First-principles data

Ba1 Hg1 P2 Sr1 (P3m1), constrained to the BaSrHgAs$_{2}$ lattice | DFT-PBEsol | ⟨d$_{NN}$⟩ 2.969 Å | d$_{avg}$ (P site to first-shell neighbours) 3.063 Å
CuIn2 (C2/m) | DFT-PBEsol | average volume per atom 20 Å³ per atom
Ag1 In1 (P3m1), ε$_{biax}$ = +2.4% in the (0001) plane | MACE-MPA-0 (machine-learned potential) | elastic strain energy 3.670 meV atom⁻¹ | mean biaxial stress (tension positive) 1.056 GPa
Ag4PdCuSn2 (Pm), +0.75% biaxial strain in the (001) plane | vdW-DF-C09 | electronic DOS in a window of about ±0.2 eV centered on the Fermi energy 0.296 states/eV per atom
Bi3 Ge4 Sb1 Te10 (Pm) | rev-vdW-DF2 | average volume per atom 34 Å³ per atom
ZnSnCSe (I212121), +1.5% uniaxial strain along [010] | DFT-HSE06 | computed E$_{gap}$ 0.6 eV
Si | MACE-MPA-0 (machine-learned potential) | average volume per atom 20 Å³ per atom; vs measured: volume = 20.02 Å³/atom (diffraction)
Au5 Sr1 (P6/mmm), under uniaxial strain of +1.5% in the [0001] direction | DFT (LDA) | average volume per atom 21 Å³ per atom; vs measured: unstrained Au5 Sr1 (P6/mmm): volume = 21.10 Å³/atom (diffraction)
Al1 In1 N5 Sc3 (Cm), constrained to the Sc$_{3}$GaAlN$_{5}$ lattice | HSE03 | computed lowest direct bandgap 2.253 eV
FePd3Cu3Al (P-4m2) | EAM (force field) | single-crystal elastic constant C44 60.71 GPa
Al2 Ga1 N3 (C222), at 5 GPa | DFT (LDA) | computed lowest direct bandgap 3.419 eV; vs measured: Al2 Ga1 N3 (alloy, P63mc): band gap = 4.87 eV (film, optical transmittance and reflectance)
Bi1 Nb2 O10 Sb1 (Pm) | revTPSS (remark: doubtful) | electronic DOS in a window of about ±0.4 eV centered on the Fermi energy 0.176 states/eV per atom